DFT-PBEsol gives a (110)-cut slab of Ta2WCu (approx. thickness 9 Å, Ag instead of the outermost Cu) a density of states within about 0.2 eV of the Fermi level of 0.859 states/eV per atom.
DFT-r2SCAN predicts that HfTe4 (P4/mcc) has a density of states within about 0.2 eV of the Fermi level of 0.169 states/eV per atom.
TM gives a (010) film of VRh5 (about 11 Å thick, with Ru for the outermost Rh) a density of states within about 0.2 eV of the Fermi level of 1.093 states/eV per atom.
SOGGA11 predicts that Ag2In9Pb (C2/m) (well-separated dopants) has a density of states within about 0.4 eV of the Fermi level of 0.421 states/eV per atom.
DFT-r2SCAN gives Be2Hg5Te7 (Cm) a lattice constant a of 7.727 Å, a lattice constant b of 4.461 Å and a lattice constant c of 25.99 Å.
DFT-PBEsol gives the (100) surface of GaAlNAs (Pmn21) (6.9 Å film) a calculated band gap of 1.31 eV.
PBE0@PBE gives a neutral Se vacancy (site 4 of 4) in InGaSe2 (P3m1) (32-atom cell) (remark: doubtful) a calculated widest gap near the Fermi level of 1.309 eV and a calculated gap between filled and empty levels of 1.309 eV.
DFT (LDA) gives the (0001) surface of Pd2Se3 (R-3c) (10.9 Å film) (remark: doubtful: it includes the strain energy of another functional's geometry) a surface energy of 0.32 J/m².
DFT-PBEsol gives Li2RuSnO6 (Pnn2) a lowest optical phonon at the zone centre (negative if imaginary) of 54.95 cm⁻¹.
DFT-HSE06 predicts that a (001) film of YIr4Ga6 (about 9 Å thick (on the ordered crystal's own axes), with Al for the outermost Ga) has a calculated band gap of 0.00 eV.
DFT-r2SCAN predicts that Rh2CoSb (I4/mmm) has a net magnetic moment of 0.55 μB per atom. In experiments on it, the saturation moment per atom is 0.65 μB (tetragonal D0_22 Heusler, single crystal, 2 K, magnetometry).
DFT (LDA) gives the (10-10) surface of Zr2Ga (P63/mmc) (12.5 Å film) a work function of 3.94 eV.
DFT (LDA) predicts that a neutral Y vacancy (VY) in MgYAg6 (C2/m) (cell size N_atoms = 32) has a density of states within about 0.4 eV of the Fermi level of 0.396 states/eV per atom.
DFT-PBEsol predicts that Ni incorporated on the Mn sublattice (NiMn) in Mn3Co (P63/mmc) (sublattice concentration 1/18) has a substitution energy of 0.21 eV.
r²SCAN+D3(BJ)-ATM gives a neutral Hf-on-Sc antisite (site 2 of 4) in MgSc6HfO12 (C2) (40-atom cell, from the pure elements) a formation energy of 1.55 eV.
HSEsol+SOC gives ScBi3S6 (P21/m) a mean electron effective mass of 0.53 electron masses.